CsHo2Ag3Te5 (Cmcm): theory against experiment

### Volume
| source | value | notes |
|---|---|---|
| measured | 30.92 Å³/atom | 293 K, diffraction |
| r²SCAN+rVV10 | 30.64 Å³/atom | calculated |